DFT results

According to DFT (r2SCAN), TaV3N4 in R-3m (at 1.5 GPa) has a volume of 9 A^3/atom.
At the DFT (r2SCAN) level, trigonal Al3AsP2 in No. 156 shows a volume of 21 A^3/atom.
At the DFT (PBEsol) level, kagome FeSn in P6/mmm (remark: not the ground state) shows a volume of 17 A^3/atom. Experiment gives it a volume of 18.15 Å³/atom (diffraction).
At the DFT (PBEsol) level, L12 Pd3Fe in No. 221 shows a volume of 14 A^3/atom.
According to r²SCAN+rVV10, orthorhombic GaB2N3 in No. 63 has a volume of 10 A^3/atom.
According to PET-OMAD-S (machine-learned potential), cubic CuRh2Se4 in No. 227 has a volume of 19 A^3/atom.
At the DFT (PBE) level, tetragonal strontium magnesium tungstate ((001)-plane biaxial strain: -3.6%) shows a volume of 12 A^3/atom.
At the DFT (r2SCAN) level, cubic cobalt in No. 225 (AFM, alternating (111) planes) shows a volume of 11 A^3/atom. In experiments on Co (Fm-3m), the volume is 11.13 Å³/atom (291 K, diffraction).
According to PW91, LiBS2 in R3m (at 4 GPa) has a volume of 14 A^3/atom.
According to MACE-MPA-0 (machine-learned potential), TiO2 in Fd-3m (-1.2% biaxial strain in the (001) plane) has a volume of 25 A^3/atom. As measured, unstrained TiO2 (P42/mnm) has a volume of 10.38 Å³/atom (diffraction).
At the DFT (PBEsol) level, monoclinic Hf2TaNbC4 in No. 12 ((001)-plane biaxial strain: -1.5%) shows a volume of 11 A^3/atom.
According to DFT (PBE), trigonal La3YO6 in No. 156 ((0001)-plane biaxial strain: +1%) has a volume of 16 A^3/atom.